Crystal & Space group & Case & experiment & Method & Remark & Result \\
\hline
RbNaCd2Sb2 (rubidium sodium cadmium antimonide) & P-3m1 & - & - & r²SCAN+rVV10 & - & net spin moment 0.00 μ_B/atom \\
Rb$_2$P$_3$ & Fmmm & - & - & HSE & - & calculated smallest direct band-gap energy E$_g$,dir 1.35 eV \\
SnAgMgLi & F$\bar{4}$3m & - & - & r²SCAN & - & D$_{calc}$ 5.73 g cm⁻³; formation energy ΔE$_{cp}$ relative to the most competing phases 48 meV per atom; E$_{coh}$ per atom 2.60 eV/atom; DOS at the Fermi level 0.16 per eV per atom \\
MoRbO$_3$F & Cm & - & - & r²SCAN, static, by perturbation theory & - & powder average of the second-order non-linear coefficient d at zero frequency 12.90 pm/V; maximum co-polarised NLO coefficient d in the static limit 20.93 pm/V \\
defect chalcopyrite Ga$_2$ZnS$_4$ & - & - & - & r²SCAN+rVV10 & - & net spin moment 0.00 μ_B/atom \\
CdTe & - & - & density 5.8569 g/cm³ (sphalerite, 298 K, X-ray density), cohesive energy 2.06 eV per atom (heats of formation) & r²SCAN & - & D$_{calc}$ 5.66 g cm⁻³; formation energy ΔE$_{cp}$ relative to the most competing phases -336 meV per atom; E$_{coh}$ per atom 2.24 eV/atom \\
IrSi$_3$P$_3$ & Cm & - & - & r²SCAN+rVV10 & - & average volume per atom 16.6 Å^3/atom \\
Li$_3$BN$_2$ & C2/c & - & - & r²SCAN+rVV10 & without LO-TO splitting & highest optical phonon frequency at Γ 1723 cm-1 \\
B2 GaNi & - & compare: structure & volume 12.02 Å³/atom (diffraction), formation enthalpy -91 kJ/mol (B2) & LDA & - & LDA equilibrium volume 11.46 Å^3/atom; formation energy in the local density approximation -0.427 eV/atom \\
LaLi$_3$Sb$_2$ & P$\bar{3}$m1 & - & - & r²SCAN+rVV10 & - & calculated E$_g$ 0.41 eV \\
BaRhCd2F & I4/mmm & - & - & r²SCAN & - & E$_{form}$ -1.32 eV/atom \\
NaC$_8$ & R3m & - & - & r²SCAN+rVV10 & - & average volume per atom 10.9 Å^3/atom \\
MnLiSb & P4/nmm & - & - & HSE & - & calculated E$_g$ 1.04 eV \\
LuMgPd2 & Fm-3m & wavelength: 633, thickness: 10 & - & PBEsol, from the optical spectrum & - & conduction-electron plasma energy 6.78 eV \\
SnGaZnNi$_3$ & P$\bar{6}$m2 & - & - & r²SCAN & - & average volume per atom 14.9 Å^3/atom \\
CdSrBaSb$_2$ & Cmc2$_1$ & - & - & r²SCAN & - & high-frequency dielectric constant ε$_∞$ 10.18 \\